- stannite Cu2HgSiTe4 in I-42m, no. 121, -0.8% strain applied along the [100] axis: HSE06 calculated smallest direct gap 0.837 eV
- Rb4HFBr2 in P2/m, no. 10: PBEsol calculated smallest direct gap 3.787 eV
- Mg3V2O8 in Cmce, no. 64, (100) in-plane biaxial strain of +1.5%: DSH calculated smallest direct gap 6.789 eV [experiment: unstrained Mg3V2O8 (Cmce): optical gap 3.85 eV (fundamental absorption boundary, optical absorption)]
- SiSn in P63mc, no. 186: DSH calculated smallest direct gap 0.913 eV
- Ga3AlPN3 in Pm, +0.8% uniaxial strain along [100]: HSE06 calculated smallest direct gap 0.694 eV, energy relative to the unstrained cell 0.767 meV/atom, uniaxial stress, positive in tension 2.355 GPa
- Cu2CdSiSTe2Se in Cm, no. 8, under +3.6% shear between [100] and [010]: MS-B86bl calculated smallest direct gap 0.546 eV
- CoI3 in R-3, no. 148, at p = 3 GPa: GLLB-SC calculated smallest direct gap 1.043 eV
- MgSi2O5 in Cmcm, no. 63: r²SCAN calculated smallest direct gap 5.715 eV
- Sn3NO4F3 in R3, no. 146: HISS calculated smallest direct gap 3.326 eV
- tetragonal zircon BiVO4 in I41/amd, no. 141, +4.5% strain applied along the [001] axis: r²SCAN calculated smallest direct gap 2.786 eV
- MgZn2In2Se6 in P1, +2% biaxial strain in the (100) plane: HSE06 calculated smallest direct gap 1.911 eV, energy relative to the unstrained cell 4.462 meV/atom, mean in-plane stress, positive in tension 1.305 GPa
- Se in C2/m, no. 12: HSE06+D3(BJ) calculated smallest direct gap 1.101 eV [experiment: Se (P3221): smallest direct gap 1.95 eV (at an unstated temperature)]
- Mg2Cd2S3Te in R3m, no. 160: HISS calculated smallest direct gap 1.752 eV
- HfZrO4 in P-4m2, no. 115, under +4.5% shear between [001] and [110]: SCAN0 calculated smallest direct gap 7.195 eV
- Sn2PtS3Se3 in Cm, no. 8, at p = 1 GPa: DD-RSH-CAM calculated smallest direct gap 1.862 eV
- Al3P2As in Imm2, no. 44: rVV10 calculated smallest direct gap 1.593 eV